{"compound": "Ti2ZrHfS8", "space_group": "P2/m, monoclinic", "method": "PBE+D3(BJ)", "incompressibility [GPa]": 41}
{"compound": "AlGa3In2N6", "space_group": "Pm, monoclinic", "system": "neutral aluminum-on-gallium antisite defect (site 3 of 3), 24-atom supercell, referenced to the pure elements", "method": "WC", "remark": "doubtful: it includes the strain energy of another functional's geometry", "formation energy E_f [eV]": -1.64}
{"compound": "RbCd4P3", "space_group": "C2/m", "method": "DFT-PBE", "unit-cell edge length a [Å]": 7.642, "unit cell dimension b [Å]": 4.415, "c [Å]": 12.60, "density ρ [g/cc]": 5.011, "mean distance to the closest neighbouring atom [Å]": 2.737, "mean P–neighbor distance (4 nearest neighbors) [Å]": 2.660}
{"compound": "pyrite CuS2", "system": "neutral copper vacancy, S-rich case, periodic cell with 24 atoms", "method": "DFT (LDA)", "remark": "doubtful: it includes the strain energy of another functional's geometry", "formation energy E_f [eV]": 0.20}
{"compound": "Ta2LuYO8", "space_group": "P2, monoclinic", "system": "titanium dopant on a tantalum site (site 2 of 2), sublattice concentration 1/4", "method": "MS2", "total spin moment ms of the cell [μB]": 1, "largest atomic spin magnetic moment [μB]": 0.160}
{"compound": "BAl3P2As2", "space_group": "P3m1, trigonal", "system": "lead dopant on a boron site, sublattice concentration 1/4", "method": "TPSS", "remark": "doubtful: it includes the strain energy of another functional's geometry", "ΔE_sub [eV]": 0.00}
{"compound": "Li2SiO3", "space_group": "Cmc21", "system": "(110) surface, 13.7 Å film", "method": "rigid-ion Morse (force field)", "γ_surf [J/m2]": 1.83}
{"compound": "GeSi2N4", "space_group": "Imma, orthorhombic", "system": "carbon dopant on a nitrogen site (next to 1 Ge and 3 Si), 6.25% C-doped", "method": "PBE+D3", "remark": "doubtful", "total spin moment ms of the cell [μB]": 0.463, "largest atomic spin magnetic moment [μB]": 0.214}
{"compound": "MnFeGe2", "space_group": "P21", "method": "DFT (LDA)", "average DOS within approximately ±0.2 eV of the Fermi level [states/eV per atom]": 0.698, "spin polarization around the Fermi energy [%]": -63.57, "largest atomic spin magnetic moment [μB]": 2.138}
{"compound": "TiNbO4", "space_group": "Cm, monoclinic", "method": "DFT-r2SCAN", "mean Nb–neighbor distance (6 nearest neighbors) [Å]": 2.040}
{"compound": "FeCo", "space_group": "R-3m, rhombohedral", "system": "(10-10) surface, 4.3 Å slab", "method": "MEAM (force field)", "γ_surf [J/m2]": 2.28}
{"compound": "TiSi", "space_group": "Cmmm", "system": "(010) surface, 10.3 Å film", "method": "DFT-PBE", "work function φ [eV]": 3.65}
{"compound": "CaZn2As2", "space_group": "P-3m1", "system": "(11-20) surface, 6.3 Å film", "method": "PET-MAD-S 1.6 (machine-learned potential)", "γ_surf [J/m2]": 0.79}
{"compound": "MoTaN2", "space_group": "P6_3/mmc, hexagonal", "system": "oxygen dopant on a nitrogen site, 6.25% O-doped", "method": "DFT-r2SCAN", "remark": "doubtful: the cells may differ in a second way, such as a distortion that only some of them made, so their differences needn't come from the stated change", "average DOS within approximately ±0.4 eV of the Fermi level [states/eV per atom]": 0.233}
{"compound": "SnGeO4", "space_group": "Cmmm, orthorhombic", "system": "(100) surface, 12.9 Å slab", "method": "SCAN", "electron affinity (EA) [eV]": 7.25}
{"compound": "Al3Ga2Sb5", "space_group": "Cm, monoclinic", "system": "(010) surface, 4.4 Å slab", "method": "DFT-PBE", "electron affinity (EA) [eV]": 3.78}
{"compound": "NiCoGeSi", "space_group": "Pmc2_1, orthorhombic", "system": "(010) surface, 17.8 Å slab", "method": "DFT-PBE", "mean distance to the closest neighbouring atom [Å]": 2.295, "film thickness (nucleus to nucleus) [Å]": 16.37, "shortest nearest-neighbor distance [Å]": 2.240}
{"compound": "Na2S", "space_group": "Fm-3m, cubic", "method": "HSE06@PBE", "computed lowest direct band-gap energy E_dir [eV]": 3.696}
{"compound": "Ag10P2S8I3Cl", "space_group": "Cm, monoclinic", "method": "MACE-MPA-0 (machine-learned potential)", "frequency of the highest optical mode at Γ in the computed cell [1/cm]": 476.1, "Ag5PS4Cl2–Ag5PS4I2 mixing energy (Amm2 endmembers as reference) [meV/atom]": 2.203}
{"compound": "Sr2SeS", "space_group": "P4/mmm", "system": "(110) surface, 6.2 Å film", "method": "DFT-PBE", "γ_surf [J/m2]": 0.34}
{"compound": "MnSnO3", "space_group": "R3c", "method": "DFT-PBE", "remark": "not the ground state", "V/N [Å3/atom]": 12.2, "expt.": "MnSnO3 (R-3): volume 12.02 Å³/atom (diffraction)"}
{"compound": "HfZrN2", "space_group": "I41/amd", "system": "(001) surface, 6.8 Å film", "method": "DFT-PBEsol", "work function φ [eV]": 2.32}
{"compound": "NiAs-type CrTe", "space_group": "P6_3/mmc, hexagonal", "method": "DFT-r2SCAN", "average DOS within approximately ±0.4 eV of the Fermi level [states/eV per atom]": 0.454, "spin polarization around the Fermi energy [%]": 55.43, "largest atomic spin magnetic moment [μB]": 3.483, "expt.": "ordered moment 2.45 μB (NiAs type, for Cr)"}
{"compound": "rock-salt LiCl", "system": "(110) surface, 20.0 Å slab", "method": "PBE+D3(BJ)", "ionisation energy [eV]": 6.78}
{"compound": "InSc3", "system": "(111)-oriented slab, thickness ≈ 8 Å, Al substituted for the outermost In", "method": "DFT-PBEsol", "computed energy gap [eV]": 0.00}
{"compound": "TiCdO3", "space_group": "Imma, orthorhombic", "method": "DFT-PBEsol", "computed maximum bandgap in the neighbourhood of the Fermi energy [eV]": 1.958, "computed occupied-unoccupied gap [eV]": 1.958, "expt.": "TiCdO3 (phase not stated): band gap 2.8 eV"}
{"compound": "NbMoCo4", "space_group": "F-43m", "method": "DFT-PBE", "remark": "doubtful: it includes the strain energy of another functional's geometry", "ΔHf [eV/atom]": -0.03}
{"compound": "Hf2N2S", "space_group": "P6_3/mmc, hexagonal", "system": "arsenic dopant on a sulfur site, sublattice concentration 1/6", "method": "DFT-PBEsol", "unit-cell edge length a [Å]": 3.557, "c [Å]": 12.76, "doped-site bond distance d_avg, averaged over the 12 nearest neighbours [Å]": 2.971, "volume change per atom [%]": 1.049}
{"compound": "WVSi2C4", "space_group": "P3m1, trigonal", "system": "neutral carbon vacancy (next to 3 Si and 1 V), 32-atom supercell, referenced to the pure elements", "method": "DFT-r2SCAN", "remark": "doubtful: it includes the strain energy of another functional's geometry", "formation energy E_f [eV]": 2.50}
{"compound": "SnGe4STe4", "space_group": "Cm", "system": "(010) surface, 4.2 Å film", "method": "HSE06@PBE", "electron affinity (EA) [eV]": 3.70}
{"compound": "CoB", "system": "(010)-oriented slab, thickness ≈ 11 Å, P substituted for the outermost B", "method": "DFT-PBE", "average DOS within approximately ±0.2 eV of the Fermi level [states/eV per atom]": 0.750}
{"compound": "HgCdS2", "space_group": "Cm, monoclinic", "system": "manganese dopant on a cadmium site, +0.8% equibiaxial strain parallel to (10-10), Mn doping level 25%", "method": "DFT-PBE", "computed occupied-unoccupied gap [eV]": 0.000}